{"formula": "CdZnTe2", "sg": "P3m1", "case": "-0.75% strain applied along the [11-20] axis", "xc": "bond-order (force field)", "volume per atom [Å^3/atom]": 31}
{"formula": "Ta2CrC2", "sg": "R-3m", "xc": "PET-OMat-S (machine-learned potential)", "remark": "without LO-TO splitting", "ω_max(Γ) [1/cm]": 639}
{"formula": "TiMoC2", "sg": "R-3m", "case": "+2.4% axial strain along [0001] at fixed cross-section", "xc": "GGA-PBE", "calculated band gap Eg [eV]": 0.0}
{"formula": "CdZn3Te4", "sg": "Cm", "case": "biaxially strained by -0.75% in the (001) plane", "xc": "GLLB-SC", "calculated min. direct gap [eV]": 1.758}
{"formula": "AlB3P4", "sg": "P-43m", "case": "+1.5% strain applied along the [111] axis", "xc": "GW (G0W0 from PBEsol)", "calculated band gap Eg [eV]": 1.4}
{"formula": "HfSiO4", "sg": "Imm2", "xc": "r²SCAN", "electron band mass [m_e]": 0.65}
{"formula": "MgAl2", "sg": "Fd-3m", "case": "biaxially strained by +1.5% in the (001) plane", "xc": "MEAM (force field)", "lowest zone-center optical phonon frequency (negative if imaginary) [1/cm]": 119.8}
{"formula": "chalcopyrite BeSnAs2", "sg": "I-42d", "case": "+1% uniaxial strain along [110], other dimensions held", "xc": "PBE0@PBE", "calculated band gap Eg [eV]": 1.8}
{"formula": "MoSi7C8", "sg": "R3m", "case": "+0.5% strain applied along the [0001] axis", "xc": "GFN1-xTB (tight binding)", "calculated band gap Eg [eV]": 0.0}
{"formula": "α-Ga4GeO8", "sg": "C2/m", "case": "at 6 GPa", "xc": "HSE06@PBE", "calculated min. direct gap [eV]": 4.101}
{"formula": "KAlRu2O6", "sg": "Imm2", "case": "biaxially strained by -0.5% in the (001) plane", "xc": "LDA", "volume per atom [Å^3/atom]": 10}
{"formula": "WC-type MoN", "xc": "r²SCAN", "volume per atom [Å^3/atom]": 10, "expt.": "MoN (P63mc): volume = 10.01 Å³/atom (diffraction)"}
{"formula": "FeSi-type RuGe", "case": "under 6 GPa pressure", "xc": "r²SCAN", "unit-cell parameter a [Å]": 4.809, "calculated density [g/cm³]": 10.37, "average distance from each atom to its closest neighbor [Å]": 2.439, "shortest Ge–neighbor distance in the first coordination shell [Å]": 2.439, "longest Ge–X distance (X = first-shell neighbor) [Å]": 2.464, "(V − V0)/V0 [%]": -2.913, "expt.": "RuGe (FeSi type, P213) at ambient pressure: a = 4.846 Å (x-ray diffraction)"}
{"formula": "WTaSiN", "sg": "Pmm2", "xc": "LDA (VWN)", "density of states within about 0.2 eV of the Fermi energy [states/eV per atom]": 0.388, "Fermi velocity averaged over the Fermi surface [10⁵ m/s]": 4.441}
{"formula": "CuGaS2", "sg": "P3m1", "case": "biaxially strained by -1% in the (0001) plane", "xc": "r²SCAN", "remark": "doubtful", "density of states within about 0.2 eV of the Fermi energy [states/eV per atom]": 0.051}
{"formula": "Pb2ZrSnO6", "sg": "Pmm2", "xc": "GGA-PBE", "ΔHf [eV per atom]": -2.0}
{"formula": "TaWMo2Se8", "sg": "P-6m2", "xc": "r²SCAN", "calculated band gap Eg [eV]": 0.0}
{"formula": "hcp Mn", "xc": "r²SCAN", "density of states within about 0.2 eV of the Fermi energy [states/eV per atom]": 1.322, "Fermi velocity averaged over the Fermi surface [10⁵ m/s]": 3.199}
{"formula": "SrCdPF", "sg": "P4/nmm", "xc": "rVV10", "Voigt–Reuss–Hill shear modulus [GPa]": 27.89, "Young's modulus (Voigt–Reuss–Hill average) [GPa]": 71.51, "stiffness matrix element C11 [GPa]": 118.0, "stiffness matrix element C12 [GPa]": 24.34, "stiffness matrix element C13 [GPa]": 36.42}
{"formula": "TiVS4", "sg": "P-3m1", "case": "cell parameters taken from HfVS4", "xc": "PBE+D3(BJ)", "net magnetic moment μ [μB/atom]": 0.2}
{"formula": "Ge4SSe2Te", "sg": "Pm", "xc": "LDA", "hole effective mass mh* harmonically averaged over directions [m_e]": 0.749}
{"formula": "NaYAsBr", "sg": "P4/mmm", "case": "biaxially strained by -1% in the (001) plane", "xc": "optB88-vdW", "lowest zone-center optical phonon frequency (negative if imaginary) [1/cm]": 63.90}
{"formula": "InBP2", "sg": "R3m", "case": "biaxially strained by -2.4% in the (0001) plane", "xc": "PET-OMAD-S (machine-learned potential)", "volume per atom [Å^3/atom]": 17}
{"formula": "MgZn2S3", "sg": "Cm", "case": "Imm2 ordering", "xc": "LDA", "volume per atom [Å^3/atom]": 20}